## CrMnCl6 [R3]
PBE results
remark: doubtful: it includes the strain energy of another functional's geometry
E_form: -1.17 eV atom⁻¹

## AlTa5C6 [P-3m1]
PET-OMat-S (machine-learned potential) results
elastic constant C44: 161.1 GPa
ν_VRH: 0.261
longitudinal wave velocity of the polycrystalline aggregate: 6.366 km s⁻¹
transverse acoustic velocity v_T in polycrystalline form: 3.622 km s⁻¹
Debye characteristic temperature from elastic data: 538.4 K

## PtAgRu4 [P4/mmm]
PBE results
cell volume per atom: 18.4 Å3/atom

## In3As2Sb [I-4m2]
PBE0 results
calculated minimum vertical band gap: 0.702 eV

## HfZr3S8 [I-42m], pressurized to 1 GPa
GFN1-xTB (tight binding) results
remark: doubtful
electron effective mass: 1.85 m_0

## NiAs-type AlP [P63/mmc], +1% biaxial strain in the (0001) plane, other dimensions held
PBE results
remark: without LO-TO splitting
highest optical phonon frequency at Γ: 431 cm^-1

## WTiAl10 [P312], uniaxially strained by -3% along [0001], zero transverse strain
PET-OMAD-S (machine-learned potential) results
energy relative to the unstrained structure: 11.40 meV per atom
σ (uniaxial, tension positive): -7.979 GPa

## Pb2BiAsS6 [C2/m]
PET-OMat-S (machine-learned potential) results
E_form: -0.12 eV atom⁻¹

## full-Heusler VMn2Al
SevenNet-l3i5 (machine-learned potential) results
remark: without LO-TO splitting
highest optical phonon frequency at Γ: 366 cm^-1

## Ga4Al4As7Sb [Pm]
HSE06@PBE results
calculated minimum vertical band gap: 1.165 eV

## VSnSe4 [P2/m], lattice fixed to that of VSnS4
PBE+D3(BJ) results
magnetic moment per atom: 0.13 μ_B/atom

## Hf3ZrSe8 [P-1]
r2SCAN+D3(BJ) results
E_form: -1.57 eV atom⁻¹

## ZrTi2Ni2Si3 [Pm]
LDA results
density of electronic states g(E) within roughly 0.2 eV on either side of the Fermi level: 0.991 states/eV per atom

## TaMoN2 [P-6m2]
MS2 results
density of electronic states g(E) within roughly 0.2 eV on either side of the Fermi level: 0.472 states/eV per atom
⟨v_F⟩: 4.547 10⁵ m/s

## Al2MoO6 [P42/mnm]
r2SCAN results
Debye characteristic temperature from elastic data: 834.7 K

## LaTeCl [P4/nmm], uniaxial [110] strain of -2.4%
PBE0 results
calculated energy band gap: 1.72 eV

## Hf2S3O [P21]
PBE results
cell volume per atom: 19.1 Å3/atom

## BaZrGe2 [Pmn21], +2% uniaxial strain along [010], other dimensions held
rSCAN results
density of electronic states g(E) within roughly 0.2 eV on either side of the Fermi level: 0.534 states/eV per atom

## Ag2PbGeSe4 [I-4], uniaxial [110] strain of +1%
MACE-MPA-0 (machine-learned potential) results
cell volume per atom: 29.9 Å3/atom

## CrN (chromium mononitride) [I4/mmm]
SCAN results
largest single-site spin moment (m_max): 2.552 μB
experimental value: CrN (orthorhombic, Pnma): ordered moment 2.4 μB (for Cr)

## TiO2 (titania) [P3221], (0001) in-plane biaxial strain of -0.8%
PET-OMAD-S (machine-learned potential) results
cell volume per atom: 19.5 Å3/atom
experimental value: unstrained TiO2 (P42/mnm): volume 10.39 Å³/atom (diffraction)

## BaPbRu2O6 [P42/mcm]
PBEsol results
E_form: -1.41 eV atom⁻¹

## SiGe [R-3m], uniaxial [0001] strain of +1%
r2SCAN results
calculated energy band gap: 0.56 eV
experimental value: Si0.5Ge0.5 (alloy, amorphous): optical gap 1.43 eV (film, hydrogenated a-Si,Ge:H, about 50 at.% Ge, magnetron sputtered, Tauc plot)

## CeC [Fm-3m]
PBE+D3 results
density of electronic states g(E) within roughly 0.2 eV on either side of the Fermi level: 0.820 states/eV per atom
⟨v_F⟩: 2.835 10⁵ m/s

## AgZn2InS4 [I-42m]
HSE06@PBE results
calculated minimum vertical band gap: 2.157 eV

## TaW2 [Fmmm], (001) in-plane biaxial strain of +1.5%, no out-of-plane cell relaxation
EAM (force field) results
lowest ω_opt(Γ) (< 0 if imaginary): 86.91 cm^-1

## NiO (nickel monoxide) [R-3m]
PBEsol results
lattice parameter a: 2.923 Å
length of lattice vector c: 7.090 Å
crystal density: 7.093 g/cc
⟨d_NN⟩: 2.060 Å
experimental value: a = 4.18 Å (NaCl type, rhombohedrally distorted), density 6.79 g/cm³ (trigonal, 296 K, X-ray density)

## CoGe (cobalt monogermanide) [R-3m], (11-20) in-plane biaxial strain of +1%
PBE results
density of electronic states g(E) within roughly 0.2 eV on either side of the Fermi level: 0.819 states/eV per atom
⟨v_F⟩: 3.509 10⁵ m/s
spin polarization ratio near the Fermi energy: -23.59 %
largest single-site spin moment (m_max): 0.338 μB

## Co2Pd3Ni3Ge8 [Pm], -0.8% biaxial strain in the (100) plane
PBE results
maximum distance from Co to its first-shell neighbors: 2.952 Å
perpendicular strain ε_⊥ along the (100) normal: 0.848 %

## SiGeS4 [P21]
MACE-MPA-0 (machine-learned potential) results
bulk elastic modulus: 25 GPa

## 211 MAX phase Ta2AlC
MS2 results
cell volume per atom: 14.1 Å3/atom

## TiIrRu2Si4 [Pm]
PBEsol results
crystal density: 8.534 g/cc
⟨d_NN⟩: 2.458 Å
lattice parameter a: 5.316 Å
b-axis length: 3.958 Å
length of lattice vector c: 5.322 Å
β (conventional cell): 105.5 degrees